DFT results

Pd2Pt2SiGe3 (I4mm) / rSCAN / computed band gap: 0.00 eV
CdSb₂(100) surface (Pna2₁, No. 33), 17.0 Å thick film / r2SCAN meta-GGA / computed band gap: 1.12 eV
InAlO3 (P63/mmc), (10-10) surface, 8.5 Å film / PBE0@PBE / computed band gap: 3.75 eV
LaAg₂(110) surface (Imma, No. 74), 10.0 Å thick film / GGA-PBEsol / computed band gap: 0.00 eV
AgSnTeSe(11-20) surface (R3m, No. 160), 4.2 Å thick film / GGA-PBE / computed band gap: 0.00 eV
L12 Fe₃Pt(111) surface (Pm-3m, No. 221), 6.4 Å thick film / r2SCAN meta-GGA / computed band gap: 0.00 eV
ordered AlP₀.₅As₀.₅ (P3m1, No. 156) / HSE06@PBE / computed band gap: 2.38 eV
hexagonal Na₃Bi(0001) surface (P6₃/mmc, No. 194), 19.3 Å thick film / HSE06 hybrid DFT / computed band gap: 0.40 eV [experiment: Na3Bi (P63/mmc): band gap = 0.3 eV (film, 2 layers, 5 K, scanning tunnelling spectroscopy)]
orthorhombic Sb₂Se₃ (Pnma, No. 62) / TPSS / computed band gap: 0.88 eV [experiment: band gap = 1.2 eV (orthorhombic, 0 K, approximate)]
GaBAs₂(11-20) surface (R3m, No. 160), 5.5 Å thick film / DFT-LDA / computed band gap: 0.00 eV
PbSnO₂ (P4/nmm, No. 129), 2D form, 2-layer stack / revPBE+D3(BJ) / computed band gap: 1.53 eV
LuRh₃B₂ (P6/mmm, No. 191) / optB88-vdW / computed band gap: 0.00 eV